First-principles data

HSE06 run on hexagonal KInO2 (#194) finished: computed direct gap Eg^dir = 3.82 eV
HSE06 run on monoclinic RhTeCl (#12) finished: computed direct gap Eg^dir = 1.73 eV; vs observed: band gap = 0.7 eV (295 K, transmission EELS excitation onset)
HSE06 run on orthorhombic niobium oxytrifluoride (NbOF3) (#69) finished: computed direct gap Eg^dir = 4.75 eV
HSE06 run on PbCO3 (R3m) finished: computed direct gap Eg^dir = 4.95 eV, computed Eg (with SOC) = 4.55 eV; vs observed: PbCO3 (Pnma): band gap = 4.4 eV